[PBEsol] NaIrSi3 (sodium iridium silicide) (I4mm): volume = 17 Å^3/atom
[PET-OMat-S (machine-learned potential)] intermetallic Li3Ag5 (P3m1): E_f = -0.1 eV atom⁻¹
[PET-OMAD-S (machine-learned potential)] InN (indium nitride) (P-6m2): volume = 13 Å^3/atom; vs expt.: InN (P63mc): volume 15.39 Å³/atom (diffraction)
[PBE] Ga2AlN3 (Cc), -1% biaxial strain in the (001) plane: maximum distance from Al to its first-shell neighbors = 1.906 Å, relative change in the (001) interplanar spacing = 0.393 %